compound & symmetry & case & experiment & functional & result \\
\hline
fcc gold(001) surface & - & 22.4 Å thick layer & - & revPBE & D(E) averaged from about 0.2 eV below to about 0.2 eV above EF 0.269 states/eV per atom \\
rhombohedral Ni₂AuAlSb₂ & R3m & - & - & MACE-MPA-0 (machine-learned potential) & B0 98 GPa \\
tetragonal ordered AlAs₀.₂₅Sb₀.₇₅ & I4̄2m & neutral antimony on the arsenic site (Sb_As), simulation box of 32 atoms & - & DFT-r2SCAN & mean outward displacement of first-shell atoms from the defect site 0.145 angstrom; largest atomic shift in the host crystal 0.146 angstrom \\
trigonal WSSe & P3̄m1 & nanosheet, 3 ML & WSSe (P3m1): optical gap = 1.89 eV (film, 1 layer, 4 K, reflectance contrast and photoluminescence) & HSEsol & calculated bandgap energy 1.4 eV \\